At the HSEsol level, the (100) surface of Fr2MoOCl5 [I4mm] (3.6 Å film) shows a highest spin moment of any atom of 0.479 μ_B. According to HSE06, the (11-20) SrMnF6 surface [R-3m] (thickness t = 3.6 Å) has a highest spin moment of any atom of 2.667 μ_B. According to r²SCAN, PbBi3Fe3TiO12 [P1] (remark: not the ground state) has a highest spin moment of any atom of 3.856 μ_B. According to PBEsol, Mg substituting for Li in Li2BaAs2 [I4/mmm] (1 in 18) has a highest spin moment of any atom of 0.023 μ_B. According to r²SCAN, the (100) surface of KH2NiPO5 [Pmn21] (8.3 Å film) has a highest spin moment of any atom of 1.706 μ_B. According to PBEsol, the (10-11) ilmenite-type sodium manganese trichloride surface (thickness t = 10.8 Å) (remark: doubtful: the result may have an error that comes from the set-up or the analysis) has a highest spin moment of any atom of 4.421 μ_B. At the r²SCAN level, a tellurium-for-aluminum substitution (site 1 of 2) in strontium dialuminate [C2/c] (sublattice concentration 1/8) (remark: doubtful: the result may have an error that comes from the set-up or the analysis) shows a highest spin moment of any atom of 0.203 μ_B. At the LDA+U level, MgV2O5 [Cmcm] shows a highest spin moment of any atom of 1.028 μ_B. At the r²SCAN level, a phosphorus-for-oxygen substitution (site 2 of 4) in MgZrTa2O8 [P2] (sublattice concentration 1/16) (remark: doubtful: differences from other cells or methods may come from unequal k-meshes, smearings or other settings) shows a highest spin moment of any atom of 0.416 μ_B. According to HSE06, Na3Li2RuO4 [C2] has a highest spin moment of any atom of 2.332 μ_B. According to HSE06, a molybdenum-for-silicon substitution in orthorhombic beryllium silicon nitride (sublattice concentration 1/8) (remark: doubtful: the result may have an error that comes from the set-up or the analysis) has a highest spin moment of any atom of 1.126 μ_B. At the rVV10 level, a two-dimensional crystal of VSnPt2Se8 [C2/m] (2L) shows a highest spin moment of any atom of 1.033 μ_B. At the HSE06 level, DyAgTe2 [P-421m] shows a highest spin moment of any atom of 5.011 μ_B. At the PBEsol+U level, gadolinium tantalate [P2/c] shows a highest spin moment of any atom of 6.848 μ_B. According to r²SCAN, the (1 0 0) KCeSe4 surface [P4/nbm] (thickness t = 12.5 Å) has a highest spin moment of any atom of 0.915 μ_B. According to r²SCAN, CoC4N2H4Cl2 [Cmmm] has a highest spin moment of any atom of 2.594 μ_B. At the r²SCAN level, a (010) film of Ag3MnF7 (about 11 Å thick (on the ordered crystal's own axes)) shows a highest spin moment of any atom of 2.595 μ_B. At the PBEsol+SOC level, BaCe2ZnS5 [I4/mcm] (remark: doubtful: the moment doesn't fit the electron count, so bands are partly filled on this k-mesh) shows a highest spin moment of any atom of 0.880 μ_B and a highest atom-resolved orbital moment mL in absolute value of 0.754 μ_B. At the r²SCAN level, Si substituting for As in Cu3As2O8 [P-1] (1 in 4) (remark: not the ground state) shows a highest spin moment of any atom of 0.717 μ_B. At the r²SCAN level, MnGa2S2Se2 [P1] shows a highest spin moment of any atom of 4.364 μ_B. According to HSE06, a slab cut parallel to the (110) plane of Cs2TlVF6 (about 13 Å thick, with hydrogen in place of the outermost fluorine) (remark: doubtful: the result may have an error that comes from the set-up or the analysis) has a highest spin moment of any atom of 1.662 μ_B. According to r²SCAN+rVV10, the (1 0 0) manganese aluminum germanide surface [Pnma] (thickness t = 12.4 Å) has a highest spin moment of any atom of 3.802 μ_B. At the BEEF-vdW level, RhPt2ZnO6 [Cmmm] (remark: doubtful: the k-mesh, or the interpolation on it, may be too coarse) shows a highest spin moment of any atom of 0.340 μ_B. At the r²SCAN level, Ir2YO6 [P-31m] shows a highest spin moment of any atom of 0.747 μ_B. According to PBEsol, manganese thiochromite [P-1] has a highest spin moment of any atom of 3.742 μ_B. In the lab, MnCr2S4 (Fd-3m) shows an ordered moment of 4.7 μB (powder, for Mn, 4.2 K, neutron diffraction). At the AM05+U level, nickel tantalate [P42/mnm] shows a highest spin moment of any atom of 1.793 μ_B. Experimentally, it has an ordered moment of 1.6 μB (for Ni, 1.5 K, neutron powder diffraction). According to MS-PBEl, Y11ErO18 [P31m] has a highest spin moment of any atom of 2.887 μ_B. According to r²SCAN-L, AgFeS2 [I-42d] has a highest spin moment of any atom of 3.250 μ_B. At the LDA+U level, CaMnOS [Cmc21] (remark: not the ground state) shows a highest spin moment of any atom of 4.541 μ_B. At the HSE06 level, the (11-20) RuTlF6 surface [R-3m] (thickness t = 3.9 Å) shows a highest spin moment of any atom of 1.896 μ_B. At the r²SCAN level, the (0 0 1) Mn2CuAs2O8 surface [P-1] (thickness t = 12.3 Å) shows a highest spin moment of any atom of 4.310 μ_B. At the r²SCAN+SOC level, RbKNaCuF6 [F-43m] shows a highest spin moment of any atom of 1.146 μ_B and a highest atom-resolved orbital moment mL in absolute value of 0.071 μ_B.